When Mg2PbHg4S7 (space group R3m) is calculated with DFT-r2SCAN, the electron effective mass m* is 0.13 m_e. When Pb2ScNbO6 (space group C2/m) is calculated with DFT-HSE06, the computed minimum direct band gap is 3.484 eV and the median optical excitation energy is 7.536 eV. In experiments on Pb2ScNbO6 (alloy, Pm-3m), the band gap is 3.2 eV (optical absorption edge). We ran PET-OMat-S (machine-learned potential) on Co2AgNi5 (space group P2) (+1.5% biaxial strain in the (001) plane, other dimensions held) and found that its E(ε) − E(0) is 6.583 meV/atom and its mean in-plane stress σ∥ (positive = tensile) is 5.780 GPa. We ran SevenNet-0 (machine-learned potential) on MnIr2 (space group Cmcm) (remark: not the ground state) and found that its wavenumber of the lowest-lying optical phonon at the Brillouin zone centre (negative if imaginary) is 46.40 1/cm. When HgGaCl4 (space group P-1) is calculated with rev-vdW-DF2, the electron effective mass m* is 1.35 m_e. We ran DFT-r2SCAN on ordered Hg0.4Zn0.6Se (space group R3m) and found that its V/N is 25.4 Å³/atom. We ran DFT-PBEsol on LaCo6As2 (space group P4/mmm) and found that its magnetization M is 0.95 μB/atom. When B-Ta2O5 (+2% biaxial strain in the (100) plane) is calculated with DFT-PBEsol, the V/N is 12.4 Å³/atom. When unstrained Ta2O5 (Pmmm) is measured, the volume is 12.73 Å³/atom (diffraction). We ran DFT-r2SCAN on gamma-MoC (-2% uniaxial strain along [1-100]) and found that its V/N is 10.2 Å³/atom. When Ag2HfS2Se (space group C2/m) is calculated with PET-OMAD-S (machine-learned potential), the wavenumber of the lowest-lying optical phonon at the Brillouin zone centre (negative if imaginary) is 22.41 1/cm. We ran optB88-vdW on YGe (space group P63/mmc) (started as wurtzite) and found that its V/N is 31.6 Å³/atom. When LaZn3Al (space group I4mm) is calculated with DFT-HSE06 (remark: doubtful: it includes the strain energy of another functional's geometry), the formation energy is -0.42 eV per atom. We ran rev-vdW-DF2 on Ga5Al3Se5S3 (space group P3m1) and found that its electron effective mass m* is 0.53 m_e. When Y2PdMn3Sn4 (space group P-4m2) is calculated with DFT-r2SCAN, the D(E) averaged from about 0.2 eV below to about 0.2 eV above EF is 0.573 states/eV per atom, the DOS spin polarization near EF is -31.28 %, the Hill shear modulus is 18.74 GPa, the Young's modulus E in the Hill approximation is 51.08 GPa, the c11 is 82.08 GPa and the c12 is 43.83 GPa. When Sn8GePb7 (space group P-4) (-2.4% biaxial strain in the (110) plane) is calculated with DFT-r2SCAN, the unit-cell parameter a is 6.671 angstrom, the lattice parameter c is 13.07 angstrom, the mass density is 7.069 g cm⁻³, the average nearest-neighbor distance is 2.821 angstrom, the min. Pb–1NN distance is 2.746 angstrom and the largest Pb–ligand distance in the first coordination shell is 2.961 angstrom. When C14H8Se2 (space group P21/c) is calculated with rVV10 (remark: doubtful: two programs disagree under rVV10), the electron effective mass m* is 2.12 m_e. We ran DFT (LDA) on Hf2CuCo3 (space group P63/mmc) and found that its D(E) averaged from about 0.4 eV below to about 0.4 eV above EF is 1.203 states/eV per atom and its maximum spin magnetic moment on a single atom is 0.000 μB. We ran BEEF-vdW on Li2ZnGeS4 (space group Aem2) (remark: doubtful: it includes the strain energy of another functional's geometry) and found that its formation energy is -0.97 eV per atom. When BaLa2FeO6 (space group R-3) is calculated with rSCAN, the maximum spin magnetic moment on a single atom is 1.907 μB. We ran RPA@r²SCAN on TiRh2B4 (space group Immm) (remark: doubtful: it includes the strain energy of another functional's geometry) and found that its formation energy is -0.59 eV per atom. We ran OFR2 on In2CAt2 (space group P-3m1) (remark: doubtful: it includes the strain energy of another functional's geometry) and found that its formation energy is 0.23 eV per atom. When Pd2CrTe4 (space group C2/m) (spins up-down-up-down) is calculated with DFT-r2SCAN, the maximum spin magnetic moment on a single atom is 3.368 μB. When 3R-AgGaO2 (+2.25% biaxial strain in the (0001) plane, other dimensions held) is calculated with DFT-r2SCAN, the direction-averaged hole mass mh (harmonic mean) is 0.948 m_e, the E(ε) − E(0) is 12.36 meV/atom and the mean in-plane stress σ∥ (positive = tensile) is 7.199 GPa. We ran r²SCAN-L on Cs2PbZn2S4 (space group C2/m) and found that its computed minimum direct band gap is 2.046 eV.